DFT results

NaCl | HSE | V/N: 22.6 Å^3/atom; vs measured: volume = 22.42 Å³/atom (295 K, diffraction)
LaCrOTe (#129) | r²SCAN | V/N: 21.5 Å^3/atom
MnPdGe (P-62m) | r²SCAN | E_form: -0.40 eV atom⁻¹
NaLiSiF6 (#216) | GGA-PBE | total magnetic moment per atom: 0.00 μ_B/atom
RbLuSe2 (R-3m) | r²SCAN | ρ_calc: 5.90 g/cm^3 | ΔE vs. competing phases: -177 meV/atom | E_coh: 4.49 eV atom⁻¹
K2MgCrF6 (#123), element: Cr | r²SCAN+U+V (U and V by linear response) | r2SCAN+U+V max. site moment: 3.18 μB
RbNaIn2Te4 (#124) | r²SCAN | total magnetic moment per atom: 0.00 μ_B/atom
BiBeCl5 (C2/c) | r²SCAN+rVV10 | total magnetic moment per atom: 0.00 μ_B/atom
YbSbO4 (#13) | the Hubbard-I limit (on PBEsol, with multiplets scaled to measurement) | valence-band-to-4f charge-transfer energy: 4.2 eV | lanthanide valence in the Hubbard-I approximation: 3
Cs2TlCrF6 (#225) | r²SCAN+U (remark: the magnetic order is undecided) | maximum on-site magnetic moment: 2.42 μB | magnetisation μ0M: 0.00 T | energy of the lowest non-ferromagnetic order relative to the ferromagnetic state: 0.0 meV per magnetic atom
CoSc2CrO6 (#146) | GGA-PBE | maximum on-site magnetic moment: 2.18 μB | magnetisation μ0M: 0.34 T | energy of the lowest non-ferromagnetic order relative to the ferromagnetic state: 9 meV per magnetic atom
V6PtSi (#200) | r²SCAN | B0: 222 GPa
LuCo2Sn (#225) | r²SCAN | V/N: 16.1 Å^3/atom
Li3Cr2O5 (P-1) | r²SCAN+U | maximum on-site magnetic moment: 2.33 μB | magnetisation μ0M: 0.00 T | energy of the lowest non-ferromagnetic order relative to the ferromagnetic state: -11 meV per magnetic atom
FeCoAs4 (#10) | r²SCAN | E_form: -0.21 eV atom⁻¹
KSn2Br5 (#140) | the RPA on formation and cohesion (on PBEsol's orbitals) | E_coh (RPA): 2.67 eV atom⁻¹
Mg3ScBN4 (#63) | HSE | calculated VBM–CBM gap: 1.32 eV
TlAuF4 (#71) | r²SCAN | ρ_calc: 7.87 g/cm^3 | ΔE vs. competing phases: 47 meV/atom | E_coh: 3.06 eV atom⁻¹
La2Rh2Pb (#127) | r²SCAN | V/N: 23.7 Å^3/atom
AgNO (C2/m) | r²SCAN+rVV10 | V/N: 12.8 Å^3/atom
CBr4 (I-42m) | r²SCAN+rVV10 | ρ_calc: 3.79 g/cm^3 | ΔE vs. competing phases: 215 meV/atom | E_coh: 2.51 eV atom⁻¹; vs measured: CBr4 (C2/c): density = 3.42 g/cm³
MnOsF7 (#156) | r²SCAN+U | ρ_calc: 4.29 g/cm^3
InAlO3 (R3c) | GGA-PBE | ρ_calc: 5.98 g/cm^3 | ΔE vs. competing phases: 68 meV/atom | E_coh: 5.22 eV atom⁻¹
Rb2NbClF6 (Fmm2) | r²SCAN+rVV10 | E_form: -3.16 eV atom⁻¹
Y2Al3Si2 (#12) | GGA-PBE | E_form: -0.56 eV atom⁻¹
Sr2CaBi2Cu2O8 (Bi2212) (#139) | r²SCAN | V/N: 14.4 Å^3/atom
Na2Cu4Te3 (#164) | r²SCAN | ρ_calc: 5.65 g/cm^3 | E_coh: 2.97 eV atom⁻¹ | electronic density of states at the Fermi level N(EF): 0.01 per eV per atom
ZnP2O6 (#1) | r²SCAN | ρ_calc: 2.63 g/cm^3 | ΔE vs. competing phases: 36 meV/atom | E_coh: 4.99 eV atom⁻¹; vs measured: ZnP2O6 (amorphous): density = 2.88 g/cm³ (melt-quenched glass)
Li2AlB (#216) | GGA-PBE | ρ_calc: 2.00 g/cm^3 | ΔE vs. competing phases: 279 meV/atom | E_coh: 3.15 eV atom⁻¹
LaBi2 (#12) | r²SCAN+rVV10 | V/N: 32.0 Å^3/atom
CsMn4Cl9 (I41/a) | r²SCAN+U+rVV10 | calculated VBM–CBM gap: 4.19 eV
GdOI (Pmmn) | GGA-PBE | ρ_calc: 5.36 g/cm^3 | ΔE vs. competing phases: 81 meV/atom | E_coh: 5.33 eV atom⁻¹